Calculated properties

1. tetragonal SnGaNaS$_{4}$ in I$\bar{4}$: HSE06 hybrid DFT theoretical E$_{gap}$ 3.5 eV
2. monoclinic SnAc$_{3}$Se$_{2}$ in C2/c: r2SCAN+rVV10 average volume per atom 34 A^3/atom
3. Mn2Co in Cmcm: Meep, on r2SCAN dense L/S contrast of the mask 93.1 %, best focus (BF) difference between two pitches on the photomask 13.1 nm
4. (0001) trigonal Al$_{3}$SmBr$_{12}$ surface in P3$_{1}$21: r2SCAN+rVV10 (remark: may be polar) γ$_{surf}$ 0.2 J/m2
5. Fe6Ga2Al in P-3m1: r2SCAN meta-GGA density 7.45 g cm⁻³, energy relative to the most stable decomposition products 75 meV/atom, crystal binding energy relative to isolated atoms 4.22 eV/atom, density of states at the Fermi level 0.51 per eV per atom
6. (151) orthorhombic Pd$_{5}$Fe surface in Cmmm: r2SCAN meta-GGA workfunction 4.8 eV
7. monoclinic TaMgLaCaO$_{6}$ in P2$_{1}$: HSE06 hybrid DFT theoretical E$_{gap}$ 6.0 eV
8. rhombohedral Pt$_{2}$S$_{3}$ in R$\bar{3}$m: Eliashberg theory (on r2SCAN's linear response, with PBEsol's spin-orbit correction) λ × mean-squared phonon energy 179 meV², ω$_{log}$ (r2SCAN, with any SOC correction) 14.3 meV
9. zinc-blende BePo: r2SCAN meta-GGA hydrostatic piezoelectric coefficient d$_{h}$ 0.0 pC/N, largest shear component of the piezoelectric tensor d$_{ij}$ 7.3 pC/N, highest piezoelectric coupling k² for thickness-shear vibration 2.6 %, figure of merit for sensing in a substrate-clamped film 3.6 GV/m
10. orthorhombic MgBaTe$_{2}$ in Pnma: r2SCAN+rVV10 shear modulus G 19 GPa, modulus of elasticity 47 GPa
11. ilmenite-type SnMgO$_{3}$: r2SCAN+rVV10 shear modulus G 86 GPa, modulus of elasticity 220 GPa
12. AgCuZnSnSe4 in I-4: HSE06 hybrid DFT theoretical E$_{gap}$ 0.8 eV [experimental value: AgCuZnSnSe4 (alloy, I-4): band gap = 1.12 eV (film)]
13. (100) defect chalcopyrite In$_{2}$HgSe$_{4}$ surface: r2SCAN+rVV10 γ$_{surf}$ 0.5 J/m2
14. monoclinic Ni$_{3}$Ca$_{2}$O$_{8}$ in C2/m: AMSET without the carriers' screening of phonons (r2SCAN's bands fitted to HSE06's, with spin-orbit coupling) AMSET-calculated electron mobility μ$_{e}$ at 600 K 3 cm²/Vs, (S²σ)_max (n-type, T = 600 K, AMSET) 7.2 μW/(cm K²), AMSET thermopower at n = 10¹⁹ cm⁻³ and T = 600 K -529 μV K⁻¹, peak n-type ZT at 600 K with an assumed lattice thermal conductivity 0.38, AMSET electron mobility along the second-best axis at 600 K 3 cm²/Vs, inverse electron lifetime due to polar phonons in the impurity-free crystal at 600 K 220.0 per ps
15. cubic Al$_{5}$Sc$_{3}$O$_{12}$ in Ia$\bar{3}$d, temperature: 300, grain: 20: DFT (PBEsol) τ$_{4ph}$⁻¹/τ$_{tot}$⁻¹ of heat-carrying modes (300 K, BTE, PBEsol) 5.9 %
16. BaPd2Sb2 in P4/nmm, (111) surface: r2SCAN meta-GGA γ$_{surf}$ 0.7 J/m2